PBE run on nickel(II) carbonate (R3̄c), treated as non-magnetic finished: lattice constant a = 4.600 Å, lattice constant c = 14.94 Å, density = 4.320 g/cm³, mean distance to the nearest neighbour = 1.454 Å; vs measured: NiCO3 (calcite type, R-3c): a = 4.598, c = 14.723 Å (299 K, X-ray diffraction); NiCO3 (rhombohedral, R-3c): density = 4.387 g/cm³ (299 K, X-ray cell volume)
EAM (force field) run on Fe₂Pt₃Ni₃ (Cmmm) (remark: without LO-TO splitting) finished: top optical phonon = 266 cm-1
PBEsol run on MgLaTl (P6̄2m), +0.8% uniaxial deformation along [112̄0] finished: lattice constant a = 7.754 Å, lattice constant c = 4.773 Å, density = 7.332 g/cm³, mean distance to the nearest neighbour = 3.104 Å, shortest distance from Mg to its first shell of neighbours = 2.994 Å, longest distance from Mg to its first shell of neighbours = 3.745 Å; vs measured: unstrained MgLaTl (P-62m): a = 7.813, c = 4.778 Å (diffraction)
PBE run on FeCoO₄, atomically thin sheet, biaxial strain ε∥ = +1% finished: density of states within about 0.2 eV of the Fermi level = 0.573 states/eV per atom, spin polarisation near the Fermi level = -89.10 %, largest spin moment on one atom = 1.968 μB